Within M06-SX, Cd<sub>6</sub>S<sub>5</sub>Se (C222, orthorhombic) is found to have a calculated widest gap near the Fermi level of 2.034 eV and a calculated gap between filled and empty levels of 2.034 eV.
SrTiO<sub>3</sub> (Imma, orthorhombic) was studied in HSE06, where its calculated widest gap near the Fermi level equals 3.382 eV and its calculated gap between filled and empty levels equals 3.382 eV. Experiment gives SrTiO3 (cubic perovskite, Pm-3m) a band gap of 3.25 eV.
Cs<sub>2</sub>K<sub>2</sub>ZnSb<sub>2</sub> (R-3m, rhombohedral) was studied in PBEsol+U, where its calculated widest gap near the Fermi level equals 0.901 eV and its calculated gap between filled and empty levels equals 0.901 eV.
Within GFN1-xTB (tight binding), the neutral N<sub>P</sub> defect in B<sub>3</sub>N<sub>2</sub>P (C222, orthorhombic) (supercell of 24 atoms) is found to have a calculated widest gap near the Fermi level of 3.933 eV and a calculated gap between filled and empty levels of 3.933 eV.
Mn incorporated on the Cu sublattice (Mn_Cu) (site 1 of 2) in kesterite-type CZGeS (1 in 8) was studied in HSE06 (remark: doubtful: the moment doesn't fit the electron count, so bands are partly filled on this k-mesh), where its calculated widest gap near the Fermi level equals 1.608 eV, its calculated gap between filled and empty levels equals 0.000 eV, its net spin moment of the cell equals 4.75 μB and its largest spin moment on one atom equals 4.400 μB. As measured, undoped Cu2ZnGeS4 (I-4) has a band gap of 2.11 eV (10 K, optical transmission).
Ge<sub>8</sub>SSe<sub>6</sub>Te (P1, triclinic) was studied in r2SCANh (remark: doubtful: it relaxed to a cell whose proportions differ from the given one's by over 8%), where its calculated widest gap near the Fermi level equals 0.753 eV and its calculated gap between filled and empty levels equals 0.753 eV.
Within r²SCAN, stannite Cu<sub>2</sub>CdSnSe<sub>4</sub> is found to have a calculated widest gap near the Fermi level of 0.569 eV and a calculated gap between filled and empty levels of 0.000 eV. When it is measured, the band gap is 0.9 eV.
Within PBEsol, WCl4 (C2/m) is found to have a calculated widest gap near the Fermi level of 0.796 eV and a calculated gap between filled and empty levels of 0.148 eV.
ilmenite-type MgGeO<sub>3</sub> was studied in rev-vdW-DF2, where its calculated widest gap near the Fermi level equals 3.999 eV and its calculated gap between filled and empty levels equals 3.999 eV. In experiments on MgGeO3 (Pbca), the optical gap is 5.68 eV (polycrystal, 295 K, diffuse reflectance).
Ru substituting for Sb in Sb2Se2Te (R-3m) (1 in 14) was studied in HSE06, where its calculated widest gap near the Fermi level equals 0.578 eV and its calculated gap between filled and empty levels equals 0.000 eV.
Within PBEsol, the Ag<sub>Si</sub> defect in zircon (ZrSiO<sub>4</sub>) (substitution level 1/6) is found to have a calculated widest gap near the Fermi level of 2.892 eV and a calculated gap between filled and empty levels of 0.317 eV. Experimentally, undoped ZrSiO4 (I41/amd) has a band gap of 7.1 eV (estimate from synchrotron-excited luminescence spectra).
Cl substituting for Te (next to 3 Sc) in SrSc2Te4 (P21/m) (1 in 16) was studied in HSE06, where its calculated widest gap near the Fermi level equals 0.632 eV and its calculated gap between filled and empty levels equals 0.000 eV.